crystal; symmetry; system; functional; remark; result; experiment
SrSnF6; R-3; -; PBEsol; -; static εr 5; -
Mg5SSeTe3; R3m; +1.6% uniaxial strain along [0001]; r2SCAN; without LO-TO splitting; highest Γ-point phonon frequency 365 cm^-1; -
rhombohedral AlCu2Sr; R-3m, no. 166; -; r2SCAN; without LO-TO splitting; highest Γ-point phonon frequency 325 cm^-1; -
Ni6SnSb; P-6m2; -; PBEsol; -; "speed of sound (longitudinal, polycrystalline) 5.412 km/s; aggregate shear-wave velocity VS 2.724 km/s; θD from the mean sound velocity 392.7 K"; -
monoclinic AsGa4Sb3; Cm, no. 8; -; r2SCAN; -; mean atomic volume 27 Å^3/atom; -
monoclinic CdPbSn2Te4; P2/m, no. 10; -; MACE-MPA-0 (machine-learned potential); -; lowest zone-centre optic mode frequency (negative when imaginary) 22.49 cm^-1; -
orthorhombic PbS2Se2Sn5Te2; Amm2, no. 38; -; r2SCAN+SOC; doubtful: the cell and its end members may not have kept one structure; mixing enthalpy with respect to I4mm Pb3SSeTe and I4mm Sn3SSeTe -4.156 meV per atom; -
orthorhombic Mo5Zr; Cmmm, no. 65; -; LDA; -; D(E) averaged from about 0.2 eV below to about 0.2 eV above EF 0.504 states/eV per atom; -
WAg2Cu; Pmmm; -; HSE06; -; formation energy from the elements 0.7 eV atom⁻¹; -
monoclinic cobalt digermanide; C2/m, no. 12; -; PET-OMat-S (machine-learned potential); -; formation energy from the elements -0.1 eV atom⁻¹; -
Sr3N2; C2/m; -; r2SCAN+D4; -; mean atomic volume 21 Å^3/atom; -
monoclinic CaMoO6Sr2; C2/m, no. 12; -; r2SCAN; -; mean atomic volume 14 Å^3/atom; CaMoO6Sr2 (P21/c): volume 13.79 Å³/atom (diffraction)
orthorhombic AlCuMo; Imma, no. 74; -; MACE-MPA-0 (machine-learned potential); -; formation energy from the elements -0.1 eV atom⁻¹; -
tetragonal AuBrRb2; P4/mmm, no. 123; -; BEEF-vdW; -; formation energy from the elements -1.2 eV atom⁻¹; -
NiAl; Pmmn; -; HSE06; -; lowest zone-centre optic mode frequency (negative when imaginary) 97.15 cm^-1; -
hexagonal AlB4Mo; P6/mmm, no. 191; -; r2SCAN; -; formation energy from the elements -0.2 eV atom⁻¹; -